First-principles data

Bi₂MnSe₄ (C2/m); DFT (PBE); maximum local spin moment: 4.689 μ_B; vs experiment: ordered moment = 3.45 μB (single crystal, for Mn, 4.2 K, single-crystal neutron diffraction)
AlFeLa₂O₆ (P4/mmm); DFT (PBEsol) (remark: doubtful); maximum local spin moment: 2.094 μ_B
La2RuAlO6 (P4/mmm); DFT (PBE) (remark: doubtful); maximum local spin moment: 0.515 μ_B
VAgO₂F₂ (P2₁/m); PBE+U; maximum local spin moment: 0.000 μ_B
CoKF₃ (P4/mmm); DFT (PBEsol); maximum local spin moment: 2.633 μ_B; vs experiment: ordered moment = 3.33 μB (powder, for Co, neutron diffraction)
MnK₆Se₄ (P6₃mc), spins alternating (0001) planes; DFT (PBEsol); maximum local spin moment: 4.146 μ_B; total energy relative to the ferromagnetically initialized calculation: -3.12 meV per Mn atom
NiCrCa₃O₆ (C2/c); PBE+U; maximum local spin moment: 2.920 μ_B
V₃TiO₈ (C2/m); HSE03; maximum local spin moment: 0.821 μ_B
Cu₂MoV₃O₈ (C2/m); r2SCAN meta-GGA; maximum local spin moment: 1.740 μ_B
Al₈Zn₈Ni₇Sc₆ (Fm3̄m); DFT (PBE); maximum local spin moment: 0.000 μ_B
VNbTi₂S₈ (Pmmm), +4.5% shear strain between [010] and [100]; HSE06 hybrid DFT; maximum local spin moment: 1.457 μ_B
BaNb2V2O11 (R-3m); PBE+U; maximum local spin moment: 0.000 μ_B
ZnCoTe₂ (P4̄m2), +3% biaxial strain in the (001) plane; BLYP; maximum local spin moment: 1.839 μ_B
WV2MoO10 (P-4); HSE06 hybrid DFT; maximum local spin moment: 1.019 μ_B
Mn₂STe (Pm), +1.5% uniaxial strain along [100]; DFT (PBE); maximum local spin moment: 3.767 μ_B; strain energy: 0.758 meV per atom; uniaxial stress (tension positive): 0.641 GPa
rhombohedral CrBr₃; r2SCAN+rVV10; maximum local spin moment: 2.846 μ_B; vs experiment: ordered moment = 2.83 μB (rhombohedral BiI3 type, for Cr, polarized neutron diffraction)